r2SCAN gives Sb2Te3 (space group Fdd2) a computed band gap E_g of 0.00 eV. Experimentally, Sb2Te3 (rhombohedral, R-3m) has a band gap of 0.3 eV. HSE06 gives TaP (space group I41md) (+1.5% biaxial strain in the (100) plane) a computed band gap E_g of 0.00 eV. Measurements on unstrained TaP (I41md) find a band gap of 0 eV (metallic, no gap). PBEsol predicts that TiMo (space group #129) has a computed band gap E_g of 0.00 eV. HSE06 gives NiPd3InBi (space group #156) a computed band gap E_g of 0.00 eV.